DFT results

Compound; Symmetry; Case; experimental value; Functional; Remark; Volume per atom [A^3/atom]
HfAuGa; P6̄2m, No. 189; -; -; r2SCAN; -; 18.1
Fe₄Ir₃Ni; I4/mmm, No. 139; -; -; SevenNet-l3i5 (machine-learned potential); "not the ground state; doubtful: it relaxed to a cell whose proportions differ from the given one's by over 8%"; 13.4
SbAlO₃; Cm, No. 8; -; -; r2SCAN; -; 11.9
CdLa2MnO6; R3; R3 order with 71% unlike pairs; -; PBEsol; -; 13.4
MgY₂Se₄; C2, No. 5; -; -; r2SCAN; -; 33.3
CsVCl3; P63/mmc; +0.5% biaxial strain in the (0001) plane; unstrained CsVCl3 (P63/mmc): volume 26.79 Å³/atom (diffraction); r2SCAN; doubtful: the run may have ended in a false, metastable or unconverged electronic or spin state; 27.1
Ti₃Ru₅Al₄; Pmm2, No. 25; -; -; PBEsol; -; 13.9
In3GaSe4; P3m1; -0.8% uniaxial strain along [11-20]; -; rev-vdW-DF2; -; 28.5
anti-ReO3 Cu₃N; -; +1.6% biaxial strain in the (110) plane; unstrained Cu3N (Pm-3m): volume 13.87 Å³/atom (diffraction); r2SCAN+D3(BJ)-ATM; -; 13.6
Au2SnSb; P4/mmm; +1.6% uniaxial strain along [110]; -; PET-MAD-S 1.6 (machine-learned potential); -; 23.5
SrTa2O6; C2/m; -; SrTa2O6 (Pnma): volume 13.12 Å³/atom (diffraction); BEEF-vdW; -; 15.3
Rb₂Sc₂Bi₂Te; I4/mmm, No. 139; -; -; PBEsol; -; 37.2
Zr₂Fe₂Ir₄CoNi₃Ga₄; Fmm2, No. 42; -; -; PBEsol; -; 13.5
BiAs7Te12; Pm; -; -; r2SCAN+D3(BJ); -; 31.4
RuCoIr₆; P4/mmm, No. 123; at 5 GPa; -; MACE-MPA-0 (machine-learned potential); -; 13.8
Pb₇Si; P4̄m2, No. 115; -; -; TM; -; 38.2
paraelectric LiTaO₃; -; -; LiTaO3 (R3c): volume 10.56 Å³/atom (diffraction); SevenNet-l3i5 (machine-learned potential); -; 11.0
Ge₆TiTe₈; R3̄, No. 148; -; -; rev-vdW-DF2; -; 30.0
C₅H₅BO₄; P2₁/c, No. 14; -1.2% biaxial strain in the (001) plane; unstrained C5H5BO4 (P21/c): volume 9.85 Å³/atom (100 K, diffraction); HSE06+D3(BJ); -; 9.8
Sr₂NiWO₆; I4/m, No. 87; +2% uniaxial strain along [001]; unstrained Sr2NiWO6 (I4/m): volume 12.22 Å³/atom (diffraction); PBEsol; -; 12.1
SbTeSe₃; P2₁/m, No. 11; at 6 GPa; -; r2SCAN; -; 25.0
In₅CN₄; I4/m, No. 87; -; -; r2SCAN; -; 12.9
NbZn₂; I4/mmm, No. 139; -; NbZn2 (P63/mmc): volume 15.02 Å³/atom (diffraction); MS-PBEl; -; 15.1
TaNb₂MoCo₈; P3m1, No. 156; -; -; r2SCAN; -; 12.8
InGa3BAs5; R3m; at 6 GPa; -; PBEsol; -; 20.4
perovskite CsCaH3; Pm-3m; -; -; LAK; -; 19.6
Ni₇PtAl₄; Pm, No. 6; -; -; MACE-MPA-0 (machine-learned potential); -; 12.0
KSrHfNbO₆; F4̄3m, No. 216; -; -; SCAN; -; 13.2
ZnSnO₃; Amm2, No. 38; -; -; r2SCAN; -; 16.5
CeAg2In; Fm-3m; -; volume 22.45 Å³/atom (diffraction); PBEsol; -; 21.4
Zr₂Ti₄GeAs₂; Amm2, No. 38; at 3 GPa; -; MACE-MPA-0 (machine-learned potential); -; 17.2
SnTiSSe₃; Pm, No. 6; -; -; r2SCAN+rVV10; -; 23.8